First-principles data

Formula, Space group, System, Functional, Remark, Result, experiment
CLi₆S, P6̄m2, -, r2SCAN meta-GGA, doubtful, lattice parameter c 7.138 Å, -
BiNiO3, R3c, no spin, DFT (PBE), doubtful, lattice parameter c 13.39 Å, -
Mo₃NiRu₆, P3m1, +0.5% axial strain in the [11̄00] direction, DFT (PBEsol), -, lattice parameter c 21.51 Å; theoretical density 11.51 g/cm^3; average distance from each atom to its closest neighbor 2.615 Å; minimum first-shell distance around Ru 2.535 Å; longest Ru–neighbour distance in the first coordination sphere 2.729 Å; mean transverse strain ε_trans -0.170 %, -
GaAl2, P-3m1, +2.4% biaxial strain in the (0001) plane, DFT (PBEsol), "doubtful: the k-mesh, or the interpolation on it, may be too coarse", lattice parameter c 6.863 Å; theoretical density 4.018 g/cm^3; average distance from each atom to its closest neighbor 2.836 Å; minimum first-shell distance around Ga 2.856 Å; longest Ga–neighbour distance in the first coordination sphere 2.933 Å; lattice strain perpendicular to the (0001) planes -2.469 %, -
InO₄V, I4₁/a, -0.75% axial strain in the [110] direction, DFT (PBEsol), -, lattice parameter c 10.92 Å; theoretical density 5.828 g/cm^3; average distance from each atom to its closest neighbor 1.814 Å; minimum first-shell distance around V 1.728 Å; longest V–neighbour distance in the first coordination sphere 1.737 Å; mean transverse strain ε_trans 0.326 %, unstrained InO4V (phase not stated): density 4.61 g/cm³ (crystalline phase)
Ag₄Na₄SSe₂Te, I4mm, +1.6% axial strain in the [100] direction, DFT-LDA, -, lattice parameter c 14.12 Å; theoretical density 5.627 g/cm^3; average distance from each atom to its closest neighbor 2.766 Å; minimum first-shell distance around Ag 2.647 Å; longest Ag–neighbour distance in the first coordination sphere 3.271 Å; mean transverse strain ε_trans -0.508 %, -
Hf₃O₈Zr, P4̄m2, -0.8% (100) biaxial strain, DFT (PBEsol), -, lattice parameter c 10.22 Å; theoretical density 9.629 g/cm^3; average distance from each atom to its closest neighbor 2.073 Å; minimum first-shell distance around Zr 2.069 Å; longest Zr–neighbour distance in the first coordination sphere 2.084 Å; lattice strain perpendicular to the (100) planes 0.667 %, -
C₂HfSi, P6₃mc, +1.5% (101̄0) biaxial strain, DFT (PBEsol), -, lattice parameter c 10.87 Å; theoretical density 7.241 g/cm^3; average distance from each atom to its closest neighbor 1.952 Å; minimum first-shell distance around Hf 2.082 Å; longest Hf–neighbour distance in the first coordination sphere 2.245 Å; lattice strain perpendicular to the (101̄0) planes -1.141 %, -
AlAsS₂Se₂, P4̄, +2% axial strain in the [110] direction, PBE+D3(BJ), -, lattice parameter c 8.381 Å; theoretical density 3.443 g/cm^3; average distance from each atom to its closest neighbor 2.289 Å; minimum first-shell distance around Al 2.277 Å; longest Al–neighbour distance in the first coordination sphere 2.418 Å; mean transverse strain ε_trans -0.891 %, -
LaNi₂Si₂, I4/mmm, under 3 GPa, DFT (PBE), doubtful, lattice parameter c 9.591 Å, "LaNi2Si2 (I4/mmm) at ambient pressure: a = 4.112, c = 9.712 Å (polycrystal, Guinier powder X-ray diffraction)"
Ag₅O₆PbSn, P312, -0.75% axial strain in the [112̄0] direction, r2SCAN meta-GGA, -, lattice parameter c 6.449 Å; theoretical density 8.377 g/cm^3; average distance from each atom to its closest neighbor 2.155 Å; minimum first-shell distance around Sn 2.098 Å; longest Sn–neighbour distance in the first coordination sphere 2.101 Å, -
MnTe, P6₃/mmc, +2% axial strain in the [112̄0] direction, DFT (PBEsol), not the ground state; doubtful, lattice parameter c 5.648 Å; average distance from each atom to its closest neighbor 2.763 Å; minimum first-shell distance around Te 2.763 Å; longest Te–neighbour distance in the first coordination sphere 2.788 Å; mean transverse strain ε_trans -0.577 %, "unstrained MnTe (P63/mmc): a = 4.116, c = 6.661 Å (polycrystal, 4 K, neutron powder diffraction)"